DFT results

formula  space group  theory  remark  ΔHf [eV/atom]  lab value
Ti2MoSi2  C2/m  HSE06  -  -0.36  -
TiRuSi  I4mm  HSE06  doubtful: it includes the strain energy of another functional's geometry  -0.73  -
YIrSi₃  I4mm  PET-OMat-S (machine-learned potential)  -  -0.79  -
NbNiPt  C2/c  N12  -  -0.49  -
HfZr₂Se₆  P-31m  PET-OMat-S+D3(BJ) (machine-learned potential)  -  -1.34  -
YZrP2  R-3m  rMS-RPBEl  -  -1.54  -
ScAg  Cmcm  HSE06  -  -0.23  ScAg (Pm-3m): formation enthalpy -52.5 kJ/mol
ordered In₀.₅Al₁.₅NAs  P3m1  HSE06  -  -0.35  -
Ti₃Cr₂  R-3m  PBEsol  -  0.00  -
AuLiCu₂  P4/mmm  vdW-DF-cx  -  -0.18  -
CaCsSCl  R3m  RPA@r2SCAN  -  -2.22  -
Sc3NiAl4  Im-3m  LDA  -  -0.36  -
Nb3Ti4Mo  P4/mmm  HSE06  doubtful: it includes the strain energy of another functional's geometry  0.12  -
CaSiAs₂  I-42d  PBEsol  -  -0.56  -
In₂BaCl₂Br₂  C2/m  rVV10  -  -1.63  -
Ag4IrCu  I422  LDA  -  0.41  -